First-principles data

Ti4ZrN4 (I4/m), -1.5% biaxial strain in the (001) plane; MACE-MPA-0 (machine-learned potential); mean atomic volume: 11 Å3/atom
purple plague (AuAl₂) (Fm3̄m, cubic), ε_biax = -0.5% in the (111) plane; PBEsol; mean atomic volume: 18 Å3/atom; vs expt.: unstrained AuAl2 (Fm-3m): volume = 18.00 Å³/atom (diffraction)
ZnMg₅Te₆ (P3̄1m, trigonal); PBEsol; mean atomic volume: 25 Å3/atom
β-hafnium molybdate, ε_biax = +2% in the (001) plane; PET-MAD-S 1.6 (machine-learned potential); mean atomic volume: 13 Å3/atom
FeMn₃ (Pm3̄m, cubic); PBEsol; mean atomic volume: 10 Å3/atom
ordered In₀.₂Ga₀.₈As (Imm2, orthorhombic); r2SCAN; mean atomic volume: 24 Å3/atom
W₃V₂Hf₂ (R3̄m, rhombohedral); r²SCAN+D3(BJ); mean atomic volume: 16 Å3/atom
BaGa (Imma); LDA; mean atomic volume: 28 Å3/atom